HSE06+D3 gives C10H6O6 (C2/c, monoclinic) (at 6 GPa) a lattice parameter a of 12.09 Å, a theoretical density of 2.057 g cm⁻³, a mean nearest-neighbour distance of 1.169 Å, a smallest first-neighbour distance of hydrogen of 1.019 Å, a longest H–X distance (X = first-shell neighbor) of 1.072 Å and a relative change in volume ΔV/V0 of -19.55 %. As measured, C10H6O6 (C2/c) has a = 13.226, b = 6.747, c = 10.358 Å (296 K, X-ray diffraction, on the paper's own axes).

DFT (r2SCAN) gives Li2InBS4 (I-4) an enthalpy of formation of -1.0 eV atom⁻¹.

r2SCAN+D3(BJ) predicts that BiSb3S3 (R-3m) (-2% biaxial strain in the (0001) plane) has a lattice parameter a of 3.981 Å, a unit cell dimension c of 82.01 Å, a theoretical density of 5.935 g cm⁻³, a mean nearest-neighbour distance of 2.761 Å, a smallest first-neighbour distance of sulfur of 2.686 Å and a longest S–X distance (X = first-shell neighbor) of 2.973 Å.

rMGGAC gives C5H5NO3 (Pnma, orthorhombic) (at 4 GPa) a computed Eg (direct) of 4.030 eV.

TPSS predicts that BaAlO3 (Pm-3m) has a mean density of states in a window of roughly ±0.2 eV centred on EF of 0.967 states/eV per atom.

PBEsol+D3(BJ) predicts that orthorhombic HgO (-1.5% uniaxial strain along [100]) (remark: doubtful: it relaxed to a cell whose proportions differ from the given one's by over 8%) has an electron effective mass m* of 0.58 m_0.

DFT (r2SCAN) predicts that AlN4SbSi (R3, rhombohedral) has a computed bandgap of 2.1 eV.

PET-OMat-S (machine-learned potential) predicts that AsLi2S4Tl (I-42m, tetragonal) (remark: without LO-TO splitting) has a highest optical phonon frequency at Γ of 383 cm⁻¹.

MACE-MPA-0 (machine-learned potential) predicts that MnCo2Zn3 (Cmmm) (+0.5% biaxial strain in the (001) plane) has an average volume per atom of 13 Å^3/atom.

hybrid DFT (HSE06) gives Be3HgS4 (P-43m, cubic) a computed Eg (direct) of 3.436 eV and a reciprocal of the direction-averaged inverse hole effective mass of 0.518 m_0.

DFT (LDA) gives Nb2Mo3 (R-3m) a mean density of states in a window of roughly ±0.2 eV centred on EF of 0.564 states/eV per atom.

HSE06+D3(BJ) predicts that GeO (Pmma, orthorhombic) (remark: doubtful) has a computed Eg (direct) of 0.997 eV.

PET-OMat-S (machine-learned potential) predicts that Ni4In3Sn3 (P2/c) has an enthalpy of formation of -0.1 eV atom⁻¹.

DFT-PBEsol predicts that BO2SeY (Cmc2_1, orthorhombic) has an average volume per atom of 19 Å^3/atom.

hybrid DFT (HSE06) predicts that Au4Mg3Ta (P4/mmm, tetragonal) has an enthalpy of formation of -0.4 eV atom⁻¹.

TM gives As2NbSi2Ti (P4mm, tetragonal) a computed bandgap of 0.0 eV.